First-principles data

Sr3NbSn2O9 [P-3m1]
functional: DFT-HSE06
remark: doubtful: the run may have ended in a false, metastable or unconverged electronic or spin state; without LO-TO splitting
highest optical phonon frequency at Γ: 803 cm-1

NiNb5 [P4/mmm]
functional: SevenNet-l3i5 (machine-learned potential)
remark: without LO-TO splitting
highest optical phonon frequency at Γ: 202 cm-1

ottemannite (ditin trisulfide) [Pnma], ε_[010] = +1%, uniaxial
functional: DFT-r2SCAN
remark: without LO-TO splitting
highest optical phonon frequency at Γ: 318 cm-1

Cd5SSeTe3 [R3m]
functional: DFT-PBEsol
remark: without LO-TO splitting
highest optical phonon frequency at Γ: 268 cm-1

AgKO2 [C2/c], (001) plane strained biaxially by +0.5%
functional: DFT-r2SCAN
remark: without LO-TO splitting
highest optical phonon frequency at Γ: 596 cm-1

AlIn4CuTe8 [P-42m]
functional: DFT-HSE06
remark: without LO-TO splitting
highest optical phonon frequency at Γ: 318 cm-1

Cs2SnH6 [P-3m1]
functional: DFT-HSE06
remark: without LO-TO splitting
highest optical phonon frequency at Γ: 1585 cm-1

Ni2FeS4 [C2/m], cell parameters taken from FeNi2Se4
functional: DFT-PBEsol
remark: doubtful: it relaxed to a cell whose proportions differ from the given one's by over 8%; without LO-TO splitting
highest optical phonon frequency at Γ: 301 cm-1

CdIn2PbO6 [R3]
functional: DFT-HSE06
remark: without LO-TO splitting
highest optical phonon frequency at Γ: 607 cm-1

GaInAg2SeTe3 [P1]
functional: DFT-PBEsol
remark: without LO-TO splitting
highest optical phonon frequency at Γ: 217 cm-1

AlGa2Y2Sb5 [R3m]
functional: DFT-HSE06
remark: without LO-TO splitting
highest optical phonon frequency at Γ: 314 cm-1

Tl2SrO2 [R-3m]
functional: DFT (LDA)
remark: without LO-TO splitting
highest optical phonon frequency at Γ: 428 cm-1

LuLa3O6 [P3m1]
functional: DFT-r2SCAN
remark: without LO-TO splitting
highest optical phonon frequency at Γ: 552 cm-1

IrAgS2 [P-3m1], cell parameters taken from NaIrS2
functional: r²SCAN+D3(BJ)-ATM
remark: without LO-TO splitting
highest optical phonon frequency at Γ: 331 cm-1

SrSiTeO6 [P-6c2]
functional: DFT-PBEsol
remark: without LO-TO splitting
highest optical phonon frequency at Γ: 796 cm-1

TlCaO6I [P312]
functional: DFT-r2SCAN
remark: without LO-TO splitting
highest optical phonon frequency at Γ: 692 cm-1

Rb2Li2ZnCdSe4 [C222]
functional: MACE-MPA-0+D3(BJ) (machine-learned potential)
remark: without LO-TO splitting
highest optical phonon frequency at Γ: 360 cm-1

SbTe3 [P4/mmm]
functional: PET-MAD-S 1.6 (machine-learned potential)
remark: without LO-TO splitting
highest optical phonon frequency at Γ: 136 cm-1

ScYInGa [P4mm]
functional: DFT-PBEsol
remark: without LO-TO splitting
highest optical phonon frequency at Γ: 204 cm-1

Al6PtBa [P4/mmm]
functional: DFT-PBEsol
remark: without LO-TO splitting
highest optical phonon frequency at Γ: 381 cm-1

PbZn3Se2STe [Cm], on the lattice of CdZn3Se2STe
functional: DFT-HSE06
remark: without LO-TO splitting
highest optical phonon frequency at Γ: 288 cm-1

Al6Co4NbTa [I4/mmm], (100) plane strained biaxially by +1%
functional: DFT-r2SCAN
remark: without LO-TO splitting
highest optical phonon frequency at Γ: 398 cm-1

Pb3Sn2Si3 [Cmm2], (001) biaxial strain, ε_∥ = +1%, ε_⊥ = 0
functional: DFT-PBEsol
remark: without LO-TO splitting
highest optical phonon frequency at Γ: 357 cm-1

strontium metaniobate [C2/m]
functional: DFT-PBEsol
remark: without LO-TO splitting
highest optical phonon frequency at Γ: 847 cm-1

NbScSr2O6 [R-3], cell parameters taken from Sr2ScBiO6
functional: LC-ωPBE
remark: without LO-TO splitting
highest optical phonon frequency at Γ: 820 cm-1

In2S3 [C2/m]
functional: HSE06+D3(BJ)
remark: without LO-TO splitting
highest optical phonon frequency at Γ: 385 cm-1
observed: In2S3 (beta, I41/amd): highest zone-centre phonon = 368 cm⁻¹ (300 K, Raman)

ZrTi2CuCd2 [I4/mmm]
functional: DFT-PBEsol
remark: without LO-TO splitting
highest optical phonon frequency at Γ: 242 cm-1

NiFeIr2 [I-4m2]
functional: DFT-PBEsol
remark: without LO-TO splitting
highest optical phonon frequency at Γ: 239 cm-1

Mg3Pd6Ag2Au [C2/m]
functional: EAM (force field)
remark: doubtful: it relaxed to a cell whose proportions differ from the given one's by over 8%; without LO-TO splitting
highest optical phonon frequency at Γ: 336 cm-1

Sc6SiGeC2 [Fm-3m]
functional: DFT-HSE06
remark: without LO-TO splitting
highest optical phonon frequency at Γ: 591 cm-1

Cd2ZnC3N6 [C2/m]
functional: DFT-PBEsol
remark: without LO-TO splitting
highest optical phonon frequency at Γ: 2024 cm-1

PbCd5SSe5 [R3]
functional: DFT-r2SCAN
remark: without LO-TO splitting
highest optical phonon frequency at Γ: 239 cm-1